Calculated properties

In2Ir3Ti2 (R-3m) was studied in r2SCAN meta-GGA, where its magnitude of C_Q(In) equals 119 MHz and its highest In NQR frequency equals 19.9 MHz.
Cd3Ga2Cl8 (C2/m) was studied in r²SCAN + spin-orbit coupling, where its electronic band gap at the r2SCAN+SOC level equals 3.00 eV.
Within r2SCAN meta-GGA, La2NbO5 (Pnma) is found to have an electric field gradient (EFG) V_zz at niobium nuclei of -13.0 ×10²¹ V/m², a niobium electric field gradient (EFG) asymmetry parameter of 0.88, a magnitude of C_Q(Nb) of 101 MHz and a highest Nb NQR frequency of 15.7 MHz.
Ge2MnSc2 (C2/m) was studied in r2SCAN meta-GGA, where its maximum sphere-projected spin moment equals 3.37 μ_B.
Within r2SCAN meta-GGA, YB3O6 (Ibam) is found to have a B_0 of 152 GPa.
B2Mg2NbRh5 (P4/mbm) was studied in r2SCAN meta-GGA, where its C_abs/V of a small sphere in water (400–700 nm) equals 11 μm²/μm³ and its C_abs/V of a small sphere in water (700–1350 nm) equals 5.7 μm²/μm³.
Cs3Pu2Cl7 (I4/mmm) was studied in HSE06 hybrid DFT, where its computed electronic band gap equals 1.00 eV.
Within HSE06 hybrid DFT, Sm2Bi2Ti3O12 (I4/mmm) (remark: 4f levels left out) is found to have a computed electronic band gap of 3.66 eV.
Within HSE06 hybrid DFT, C5H6N2O2S (P-1) is found to have a computed electronic band gap of 4.89 eV.
Within r2SCAN meta-GGA, Sc3Y (P63/mmc) is found to have an interstitial electron count per f.u. of 0.12.
Within r²SCAN+U, Ba3Co2O9Ru (Cm) is found to have a volume per atom of 13.2 Å^3/atom.
Experimentally, HfS3 (P21/m) has a band gap of 2.45 eV (monoclinic P2_1/m, single crystal, UV-VIS absorption). Within GW (G₀W₀@r²SCAN), HfS3 (P21/m) is found to have a computed electronic band gap of 2.33 eV.
Within r²SCAN+rVV10, Sr2RhPt3Bi4 (P-4m2) is found to have a C_abs/V of a small sphere in water (400–700 nm) of 22 μm²/μm³ and a C_abs/V of a small sphere in water (700–1350 nm) of 7.5 μm²/μm³.
AlPt15Sn4 (P4/mmm) was studied in r2SCAN meta-GGA, where its average Bader charge of Pt equals -0.47 e, its average Bader charge of Al equals 2.15 e and its average Bader charge of Sn equals 1.24 e.
Ag4Cl5Li (P3m1) was studied in r²SCAN+rVV10, where its splitting of the top two valence bands equals 0.00 eV.
Within r2SCAN meta-GGA, In2MnTi6 (P-62m) is found to have a (ρλ)_max (worst transport axis) of 104 ×10⁻¹⁶ Ω m².
Within r2SCAN meta-GGA, DyCo4B (P6/mmm) is found to have an unscreened plasma energy of the conduction electrons of 3.28 eV, a lowest unscreened intraband plasma energy over electric-field directions of 2.77 eV, a position of the lowest plasmon resonance of 15.69 eV, a plasmonic figure of merit −ε′/ε″ at 633 nm of 0.26, a total solar absorptance of an opaque surface of 38 % and a T_vis of a 10 nm film of 22 %.
Within r²SCAN+rVV10, BiHgKSe3 (P21/m) is found to have a number of 3p electrons per potassium atom in filled states of 6.0, a centre of gravity of the occupied K 3p states with respect to the top of the valence band of -13.32 eV, a number of 6s electrons per bismuth atom in filled states of 2.0, a centre of gravity of the occupied Bi 6s states with respect to the top of the valence band of -9.88 eV, a number of 6p electrons per bismuth atom in filled states of 2.3 and a number of 5d electrons per mercury atom in filled states of 10.
Al3MnPt4 (R-3m) was studied in r2SCAN meta-GGA, where its volume per atom equals 14.6 Å^3/atom.
CaIn2LaNi4 (Pmm2) was studied in r2SCAN meta-GGA, where its reflectance at a wavelength of 450 nm equals 53 %, its reflectance at a wavelength of 550 nm equals 53 %, its reflectance at a wavelength of 633 nm equals 57 % and its reflectance at a wavelength of 650 nm equals 58 %.
TlYP2S6 (P21) was studied in r2SCAN meta-GGA, where its bulk modulus divided by modulus of rigidity equals 1.90, its longitudinal speed of sound equals 3.31 km s⁻¹, its v_t equals 1.84 km s⁻¹, its Debye sound velocity v_D equals 2.05 km s⁻¹, its T_Debye equals 212 K and its minimum phonon thermal conductivity equals 0.47 W/m·K.
Sc2Ir4GaSi3 (P-4m2) was studied in r2SCAN meta-GGA, where its elastic constant C11 equals 241 GPa, its elastic constant C12 equals 176 GPa, its elastic constant C13 equals 164 GPa, its elastic constant C33 equals 269 GPa, its elastic constant C44 equals 37.0 GPa and its elastic constant C66 equals 75.3 GPa.
Hg3STe2 (Cmc21) was studied in r²SCAN+rVV10, where its bulk modulus divided by modulus of rigidity equals 3.70, its longitudinal speed of sound equals 2.87 km s⁻¹, its v_t equals 1.28 km s⁻¹, its Debye sound velocity v_D equals 1.44 km s⁻¹, its T_Debye equals 136 K and its minimum phonon thermal conductivity equals 0.30 W/m·K.
Within r2SCAN meta-GGA, IrNbRu2 (P4/mmm) is found to have a C_abs/V of a small sphere in water (400–700 nm) of 6.6 μm²/μm³ and a C_abs/V of a small sphere in water (700–1350 nm) of 4.0 μm²/μm³.